1T-TiSe₂, +3% biaxial strain in the (0001) plane by PBE+D3(BJ) => lattice constant a 3.586 Å, lattice constant c 5.772 Å, density 5.316 g/cm³, mean distance to the nearest neighbour 2.563 Å, shortest distance from Se to its first shell of neighbours 2.563 Å, longest distance from Se to its first shell of neighbours 2.563 Å; vs measured: unstrained TiSe2 (hexagonal, P-3m1): a = 3.53 Å, density = 5.26 g/cm³
SbGaN2 [P-4m2] by PET-OMat-S (machine-learned potential) (remark: doubtful: the cell is unstable against strain in DFT) => elastic constant C11 124.4 GPa, elastic constant C12 59.09 GPa, elastic constant C13 98.20 GPa, elastic constant C33 207.6 GPa, elastic constant C44 -209.5 GPa
Cd4Hg2SeS5 [P3m1] by Stillinger-Weber (force field) => bulk modulus 62 GPa
Ge1 Ir1 Pt1 Si1 [No. 31] by PBEsol => density of states within about 0.2 eV of the Fermi level 0.143 states/eV per atom
Cs1 Hg1 Sb1 Se3 [No. 36], +2% biaxial strain in the (100) plane by LDA => volume 31 Å³/atom
Cl1 O1 Ti1, nanosheet by PBEsol => mean distance to the nearest neighbour 2.129 Å, height between the outermost atoms 4.919 Å, lattice constant a 3.208 Å, lattice constant b 3.986 Å, mean distance from the Ti site to its 6 nearest neighbours 2.148 Å
Ba2FeNbO6 [P4/mmm] by r2SCAN (remark: not the ground state) => net magnetic moment 0.5 μB/atom
Mo1 Ti1 [No. 65] by EAM (force field) (remark: doubtful: it relaxed to a cell whose proportions differ from the given one's by over 8%) => lowest optical phonon at the zone centre (negative if imaginary) 115.0 cm⁻¹
Se5 Ta2 Te3 W2 [No. 156], -2.25% biaxial strain in the (0001) plane, other dimensions held by PBEsol (remark: doubtful: the average over energy may be far from the value at the Fermi level itself, and can even change the other way) => density of states within about 0.4 eV of the Fermi level 0.440 states/eV per atom
C1 N3 V1 W3 [No. 156] by LDA => density of states within about 0.2 eV of the Fermi level 0.434 states/eV per atom
C, sheet, +0.5% biaxial strain in its plane by HSE06 (remark: doubtful) => work function 4.3 eV
vacancy-ordered double perovskite Rb₂SnBr₆, -2.25% biaxial strain in the (001) plane, other dimensions held by HSE06@PBE => calculated smallest direct gap 2.126 eV
ZnIn2Te4 [I-4], -0.8% biaxial strain in the (001) plane by PBE+D3 => energy relative to the unstrained cell 0.588 meV/atom, mean in-plane stress, positive in tension -0.357 GPa
Br6 Cd1 Cs2 Hf1 [No. 164] by WC => calculated band gap 0.0 eV
As2 Ga3 P1 [No. 156], -3% uniaxial strain along [1-100] by HSE06@PBE => calculated band gap 1.3 eV
WSSe [Cm], +0.8% biaxial strain in the (100) plane by GFN1-xTB (tight binding) => calculated smallest direct gap 1.838 eV; vs measured: WSSe (alloy, P63/mmc): optical gap = 1.77 eV (1 layer, micro-photoluminescence peak)
DyCrSb3 [Pbcm] by PBE => volume 24 Å³/atom
Ca3 O4 Zn1 [No. 123] by SevenNet-l3i5 (machine-learned potential) => lowest optical phonon at the zone centre (negative if imaginary) -162.4 cm⁻¹
Ta2TiC3 [C2/m], -4.5% uniaxial strain along [100], other dimensions held by CHGNet 0.3.0 (machine-learned potential) => energy relative to the unstrained cell 32.27 meV/atom, uniaxial stress, positive in tension -22.82 GPa
Bi1 Na1 S2 [No. 166] by vdW-DF-cx (remark: without LO-TO splitting) => highest zone-center phonon frequency 253 cm-1
Mg1 O4 Zn3 [No. 8] by PBE => lattice constant a 11.97 Å, lattice constant b 3.296 Å, lattice constant c 5.685 Å, density 4.784 g/cm³, mean distance to the nearest neighbour 1.994 Å, β of the conventional cell 118.3 °
Pd3 Y1 [No. 221], on the lattice of YAl3 by r2SCAN => elastic constant C44 46.03 GPa, Poisson's ratio (Hill average) 0.284, longitudinal speed of sound in a polycrystal 3.892 km/s, transverse speed of sound in a polycrystal 2.137 km/s, elastic Debye temperature 265.4 K; vs measured: unstrained Pd3 Y1 (Pm-3m): Debye temperature = 312 K (polycrystal, calorimetric, low-temperature specific heat)
HfZrO4 [Cmmm] by PBEsol (remark: doubtful: it includes the strain energy of another functional's geometry) => formation energy -3.6 eV/atom
Ba1 Sb2 [No. 65] by PBEsol => formation energy -0.7 eV/atom